Simulation summary

Within r2SCAN, tetragonal Cs₂LiCu₅Se₆ (P-4m2) is found to have a width of the transparency window above the lowest plasmon of 0.31 eV, a width of the spectral range with hyperbolic behavior of 0.32 eV, a C* value in CIELAB colour space of 14, a L* of 46, an a* value of -14 and a b* (yellowness/blueness) of 1.
The (20-23) surface of NiAs-type magnesium selenide was studied in r2SCAN, where its specific surface energy equals 0.65 J m-2.
Within r2SCAN, tetragonal MgZnSb₄ (P4₁) is found to have a ρ of 4.76 g/cm³, an energy relative to competing phases of 41 meV per atom and a cohesive energy of the solid of 2.38 eV atom⁻¹.
rhombohedral Ni₂HgAl₃ (R-3m) was studied in r2SCAN, where its magnetic moment equals 0.00 μ_B/atom.
GaSbTe (Pnma) was studied in r2SCAN, where its magnetic moment equals 0.00 μ_B/atom.
monoclinic Sc₉Ta₃Mo₈Ge₄Si₁₂ (Pm) was studied in r2SCAN, where its formation energy per atom equals -0.71 eV atom⁻¹.
orthorhombic praseodymium scandium oxide was studied in r²SCAN, at 300 K with vibrations, where its r2SCAN volume at 300 K including vibrational effects equals 13.29 Å³ per atom. As measured, it has a volume of 13.01 Å³/atom (298 K, diffraction).
cubic HfIr₃H (Pm-3m) was studied in r2SCAN, where its formation energy per atom equals -0.64 eV atom⁻¹.